DFT results

We ran hybrid DFT (HSE06) on Ge₃SeTe₂ (P3m1, trigonal) and found that its calculated smallest valence-to-conduction band separation at the same k-point is 1.02 eV.
We ran phonons alone in PBEsol, at 300 K on PdSiSr (P2₁3, cubic) and found that its electron mean free path λ (300 K) is 13.4 nm.
When Hf(CN₂)₂ (hafnium carbodiimide) (C2/m, monoclinic) is calculated with r²SCAN+D4, the frequency of the softest optical mode at the Brillouin-zone center is 146 cm⁻¹ and the frequency of the highest optical mode at the Γ point (LO–TO splitting included) is 2293 cm⁻¹.
When Nb6CoGe (Pm-3) is calculated with DFT (r2SCAN), the volume is 17 Å³ per atom.
When MgAlB4 (P6/mmm) is calculated with DFT (r2SCAN), the ρ is 2.94 g/cm³, the signed distance to the hull of all other phases (positive above) is -29 meV per atom, the cohesive energy Ec is 5.19 eV per atom and the D(EF) is 0.11 per eV per atom.
When Cs3Tl(TeO3)2 (P3m1) is calculated with HSE06 with spin-orbit coupling, the fraction of the CBM spin texture along a single axis (HSE06) is 50 %, the CB-edge spin splitting Δc from HSE06 is 16 meV, the HSE06 split-off energy at the conduction band minimum is 0.657 eV, the energy gap Eg from the HSE06 hybrid functional with spin–orbit interaction is 2.84 eV, the fraction of the valence-band-edge spin texture along a single axis (HSE06) is 50 % and the valence-band-edge spin splitting calculated with HSE06 is 5 meV.
We ran a learned potential, quasi-harmonic to first order, on a structure that the potential relaxed and DFT didn't on BMgPd₆Sn (P4/nmm, tetragonal) and found that its αL (directional avg., 300 K, ML potential) is 11.3 ×10⁻⁶ K⁻¹, its average coefficient of linear thermal expansion between 300 and 1000 K from a machine-learned interatomic potential is 11.9 ×10⁻⁶ K⁻¹, its MLIP-predicted mode-averaged Gruneisen parameter at room temperature is 2.15, its constant-volume temperature derivative of pressure at room temperature from a machine-learned force field is 5.58 MPa/K, its a-axis CTE at room temperature (MLIP) is 11.5 ×10⁻⁶ K⁻¹ and its linear thermal expansion coefficient along the b axis at room temperature from a machine-learned potential is 11.5 ×10⁻⁶ K⁻¹.
When Tl2Ag2ThTe4 (C2/m) is calculated with r²SCAN+rVV10 (remark: without LO-TO splitting), the highest optical phonon frequency at Γ is 140 cm⁻¹.
When WO₃ (tungsten trioxide) (C2/m, monoclinic) is calculated with r²SCAN+U, the volume is 14 Å³ per atom. Experimentally, WO3 (P21/c) has a volume of 13.22 Å³/atom (diffraction).
We ran hybrid DFT (HSE06) on CsCuMgTe2 (P3m1) and found that its calculated band gap is 1.8 eV.
When ordered Cd₀.₅Zn₀.₅Sb₂ (F222, orthorhombic) is calculated with r²SCAN+rVV10, the volume is 29 Å³ per atom.
We ran r²SCAN+rVV10, from the optical spectrum on Ag₄O₄V (I4̄, tetragonal) and found that its ωp,intra is 1.94 eV.
We ran DFT (r2SCAN) on AgKSe (P4/nmm, tetragonal) and found that its Fröhlich αe is 1.29, its large electron polaron binding energy is 22.8 meV, its Fröhlich αh is 3.15, its Fröhlich polaron binding energy for holes is 58.1 meV, its mode-averaged longitudinal polar-optical phonon energy is 17 meV and its optical dielectric constant entering the Fröhlich polaron model is 5.51.
We ran DFT (r2SCAN) on In₃Se₄V (I4̄3m, cubic) and found that its calculated smallest valence-to-conduction band separation at the same k-point is 1.43 eV.
When B2 ScRu (Pm-3m) is calculated with DFT (r2SCAN), the ρ is 7.45 g/cm³, the cohesive energy Ec is 5.72 eV per atom and the D(EF) is 0.76 per eV per atom. In experiments on it, the density is 7.4 g/cm³ (B2).
We ran hybrid DFT (HSE06) on Au₂BaS₂ (I4₁/amd, tetragonal) and found that its calculated smallest valence-to-conduction band separation at the same k-point is 2.49 eV. When Au2BaS2 (I41/amd) is measured, the band gap is 2.49 eV.
We ran PBEsol, of the electrons alone on GeO₄Ti (P2₁2₁2, orthorhombic) and found that its optical index n is 2.490 and its double refraction is 0.121.
When KSbTe₂ (R3̄m, rhombohedral) (temperature: 600, carriers: holes, doping: 19) is calculated with strained cells' stresses (r²SCAN+rVV10), the longitudinal elastic constant cl (input to AMSET) is 55 GPa.
We ran r²SCAN+rVV10 on Cl₂Ge₃La₃ (C2/m, monoclinic) and found that its ħω_p (max) is 2.83 eV and its plasma frequency ratio (largest/intermediate) is 2.0.
When Bi₂MgTe₄ (R3̄m, rhombohedral) is calculated with DFT (r2SCAN), the volume is 34 Å³ per atom.
When CaNiSi (Pnma, orthorhombic) is calculated with r²SCAN+rVV10, the volume is 17 Å³ per atom.
We ran DFT (r2SCAN) on PdSSi (Pca2₁, orthorhombic) and found that its heat of formation is -0.6 eV per atom.
We ran DFT (r2SCAN) on BaLiP (P6̄m2, hexagonal) and found that its electronic contribution to the dielectric constant is 7.70.
When BN (R-3m) is calculated with derived from HSE06 and from the Bethe-Salpeter equation (on r²SCAN's bands), the lowest singlet exciton energy (minimum HSE06 direct gap minus exciton binding energy) is 4.68 eV.
We ran DFT (r2SCAN) on AcBiO₂Se (Amm2, orthorhombic) and found that its magnetization M is 0.0 μ_B/atom.
We ran r²SCAN+rVV10 on Br₂Ge₃Se₂ (P2₁, monoclinic) and found that its ρ is 4.87 g/cm³, its signed distance to the hull of all other phases (positive above) is 52 meV per atom and its cohesive energy Ec is 3.26 eV per atom.
We ran hybrid DFT (HSE06) on AlBeCuTe₃ (I4̄2d, tetragonal) and found that its calculated band gap is 2.3 eV.
We ran HSE06+D3 on CuScSe₂ (P3m1, trigonal) and found that its magnetization M is 0.0 μ_B/atom.
We ran DFT (r2SCAN) on ordered Hf₀.₅Ti₀.₅N (R3̄m, rhombohedral) and found that its volume is 11 Å³ per atom.
When Au₂Ga₅Sb (P3̄m1, trigonal) is calculated with r²SCAN+rVV10, the majority-minus-minority spin polarisation of the current is 0.0 %, the rms Fermi velocity is 7.92 10⁵ m/s, the smallest principal plasma frequency is 1.94 eV, the resistivity–mean free path product is 26.2 10⁻¹⁶ Ω m², the ρ0λ along the optimal transport axis is 19.4 10⁻¹⁶ Ω m² and the ρ0λ along the worst transport axis is 87.8 10⁻¹⁶ Ω m².
When Mg2PoI2 (R-3m) is calculated with HSE06+D3, the volume is 30 Å³ per atom.
When Mg2BeZn3 (R-3m) is calculated with DFT (r2SCAN), the ρ is 4.71 g/cm³, the cohesive energy Ec is 2.02 eV per atom and the D(EF) is 0.184 per eV per atom.